According to DFT (LDA), the (100) surface plane of AgCuSb (silver copper antimonide) [#139] (8.3 Å film) (remark: doubtful: it includes the strain energy of another functional's geometry) has a surface energy of 1.11 J/m².
According to DFT-r2SCAN, the (110) surface plane of ZrTiCoPd intermetallic [#99] (8.3 Å film) has a work function of 3.84 eV.
When undoped RbEuAsS3 (P21/c) is measured, the band gap is 2.0 eV. According to HISS, Sr substituting for Rb in RbEuAsS3 [P21/c] (1 in 4) (remark: doubtful) has a calculated widest gap near the Fermi level of 1.551 eV.
At the DD-RSH-CAM level, neutral V_Se in MnNiSe2O8 [#164] (36-atom cell) (remark: not the ground state; doubtful) shows a calculated widest gap near the Fermi level of 3.395 eV, a calculated gap between filled and empty levels of 3.395 eV and a net spin moment of the cell of 15 μB.
At the DFT-r2SCAN level, N_C (site 2 of 3) in Nb2Ti3C5 (niobium titanium carbide) [#166] (1 in 20) shows a density of states within about 0.4 eV of the Fermi level of 0.289 states/eV per atom.
According to DFT-PBEsol, Ga6PSb2As3 [P1] has a formation energy of -0.24 eV per atom.
At the PBEsol+DMFT level, neutral V_Ge (site 2 of 3) in ZrFe6Ge6 (zirconium iron germanide) [#191] (39-atom cell) (remark: not the ground state) shows a largest lasting moment of a d shell in the paramagnet of 1.246 μB and a largest instantaneous moment of a d shell of 2.048 μB.
At the SevenNet-l3i5 (machine-learned potential) level, In4GaAsSb4 [I-4m2] shows an elastic constant C44 of 17.24 GPa, a Poisson's ratio (Hill average) of 0.325, a Vickers hardness (empirical estimate) of 2.213 GPa, a longitudinal speed of sound in a polycrystal of 3.241 km/s, a transverse speed of sound in a polycrystal of 1.652 km/s and an elastic Debye temperature of 170.6 K.